Crystal & Symmetry & Case & Method & Result & measured \\
\hline
ordered Al$_{0.5}$Ga$_{0.5}$N & P3m1, trigonal & under uniaxial strain of +2.4% in the [0001] direction, other dimensions fixed & DFT-PBEsol & lowest ω$_{opt}$(Γ) (< 0 if imaginary) 180.6 cm⁻¹; direction-averaged optical dielectric constant 5.227; polarization-averaged long-wavelength refractive index 2.286; n$_{e}$ − n$_{o}$ 0.058 & Al0.5Ga0.5N (alloy, P63mc): electronic permittivity = 4.4 (film, in the basal plane, infrared ellipsometry) \\
W$_{3}$Ta$_{2}$TiAl$_{2}$ & Pm, monoclinic & - & PET-OMat-S (machine-learned potential) & lowest ω$_{opt}$(Γ) (< 0 if imaginary) 79.40 cm⁻¹ & - \\
Co6PdGe4 & P3m1 & - & SevenNet-0 (machine-learned potential) & lowest ω$_{opt}$(Γ) (< 0 if imaginary) 44.05 cm⁻¹ & - \\
WAsS$_{5}$ & C2/c, monoclinic & - & DFT-PBEsol & lowest ω$_{opt}$(Γ) (< 0 if imaginary) 48.17 cm⁻¹ & - \\
MgAuZn$_{2}$Ge & I4mm, tetragonal & - & DFT-PBEsol & lowest ω$_{opt}$(Γ) (< 0 if imaginary) 71.44 cm⁻¹ & - \\
LiZrIrSn & F-43m, cubic & - & BLYP & lowest ω$_{opt}$(Γ) (< 0 if imaginary) 137.0 cm⁻¹ & - \\
C$_{24}$H$_{12}$B$_{2}$N$_{4}$S$_{4}$ & P-1, triclinic & pressurized to 2 GPa & r²SCAN+D3(BJ) & lowest ω$_{opt}$(Γ) (< 0 if imaginary) 41.88 cm⁻¹ & - \\
TaNi2B4 & Immm & - & DFT-PBEsol & lowest ω$_{opt}$(Γ) (< 0 if imaginary) 139.8 cm⁻¹ & - \\
Ca$_{3}$HfGeO$_{7}$ & I4mm, tetragonal & - & MACE-MPA-0 (machine-learned potential) & lowest ω$_{opt}$(Γ) (< 0 if imaginary) -99.93 cm⁻¹ & - \\
Cu$_{2}$Fe$_{2}$TeO$_{6}$ & C2/m, monoclinic & - & PET-OMat-S (machine-learned potential) & lowest ω$_{opt}$(Γ) (< 0 if imaginary) 50.20 cm⁻¹ & - \\
Mo4CoPt2Ni & Amm2 & - & MACE-MPA-0 (machine-learned potential) & lowest ω$_{opt}$(Γ) (< 0 if imaginary) 65.38 cm⁻¹ & - \\
NiAl3 & Pmmm & +0.8% biaxial strain in the (001) plane & EAM (force field) & lowest ω$_{opt}$(Γ) (< 0 if imaginary) 148.8 cm⁻¹ & - \\